First-principles data

Crystal  Space group  System  Functional  Remark  Result  experiment
HfZrSi2O8  I-4  on the lattice of HfZrGe2O8  DFT (PBEsol)  -  mean distance to the nearest neighbour 1.769 Å; mean distance from the Si site to its 4 nearest neighbours 1.686 Å  -
Sr3SnTi2O9  P4/mmm  -  MACE-MPA-0 (machine-learned potential)  -  volume 12.8 Å³/atom  -
BaAl4  I4/mmm  at 2 GPa  optB86b-vdW  -  density of states within about 0.2 eV of the Fermi level 0.261 states/eV per atom  -
WS2  P6_3/mmc  uniaxial strain ∥ [1-100]: +4.5%, transverse dimensions constant  DFT-LDA  -  calculated smallest direct gap 1.529 eV  unstrained WS2 (P63/mmc): smallest direct gap 1.97 eV (spectroscopic ellipsometry)
CuAuO2  R-3m  on the lattice of CuInO2  DFT (PBEsol)  -  mean distance to the nearest neighbour 1.911 Å; mean distance from the Au site to its 6 nearest neighbours 2.188 Å  -
Pb2HfSnO6  P4/mmm  -  DFT-LDA  -  mean electron mass 0.27 m_e  -
ordered HgSe0.4Te0.6  R-3m  -  DFT-LDA  doubtful  density of states within about 0.2 eV of the Fermi level 0.492 states/eV per atom  -
CsGa7  R-3m  ε_[0001] = +2%, uniaxial  r2SCAN meta-GGA  -  density of states within about 0.4 eV of the Fermi level 0.195 states/eV per atom; energy relative to the unstrained cell 1.975 meV/atom; uniaxial stress, positive in tension 1.594 GPa  -
ordered ZrGe0.5Si0.5O4  R3m  -  HSE06@PBE  -  calculated smallest direct gap 6.248 eV  -
CrTi2HfN4  Pmmm  -  MACE-MPA-0 (machine-learned potential)  -  energy of formation -1.44 eV/atom  -
ordered Ta0.25Nb0.75P  Pmmm  -  DFT (PBE)  -  density of states within about 0.2 eV of the Fermi level 0.693 states/eV per atom  -
Sr4BiSb  Cmcm  -  r2SCAN0  doubtful: it includes the strain energy of another functional's geometry  energy relative to the I4mm order 0.701 meV/atom  -
GaBCO  -  2D sheet  DFT (PBE)  -  lowest optical phonon at the zone centre (negative if imaginary) 117.6 cm⁻¹  -
Cu3HgC  Pm-3m  -1.2% biaxial strain in the (001) plane  DFT (PBE)  -  lowest optical phonon at the zone centre (negative if imaginary) 85.91 cm⁻¹  -
Cs2SnBrClI4  I4mm  biaxial ε_∥ = -1.5%, (001) plane  HSE03  -  calculated band gap 0.97 eV  -
ordered Mg0.5Cd0.25Zn0.25Se  Cm  -  MACE-MPA-0 (machine-learned potential)  without LO-TO splitting  top optical phonon 273 cm-1  -
ordered Hf0.5Zr0.5N  P-6m2  P-6m2-type order, 17% pairs of dissimilar atoms  MS2  doubtful: it includes the strain energy of another functional's geometry  energy of formation -1.83 eV/atom  -
ordered Cd0.5Zn0.5F2  Cmmm  at 9 GPa  HSE06@PBE  -  calculated band gap 5.38 eV  -
ordered Hg0.5Cd0.5Se0.25S0.25Te0.5  Pmm2  biaxial ε_∥ = +1%, (001) plane  B3LYP  -  calculated band gap 0.98 eV  -
RuPC  Pmm2  -  MACE-MPA-0 (machine-learned potential)  without LO-TO splitting  top optical phonon 517 cm-1  -
Ruddlesden–Popper K2La2Ti3O10  -  -  DFT (PBE)  -  lattice constant a 3.908 Å; lattice constant c 30.05 Å; density 4.772 g/cm³; mean distance to the nearest neighbour 2.082 Å  a = 3.877, c = 29.824 Å (Ruddlesden-Popper type)
Li3Cu5  P3m1  -  DFT (PBE)  -  energy of formation 0.01 eV/atom  -
Ru2Co2Cu3Al7  P4mm  biaxial ε_∥ = +1.6%, (001) plane  DFT (PBE)  -  volume 13.1 Å³/atom  -
Y2Pt2BiSb  R3m  -  DFT (PBEsol)  -  density 10.43 g/cm³; mean distance to the nearest neighbour 2.821 Å; lattice constant a 4.658 Å; lattice constant c 22.84 Å; mean distance from the Pt site to its 8 nearest neighbours 2.853 Å  -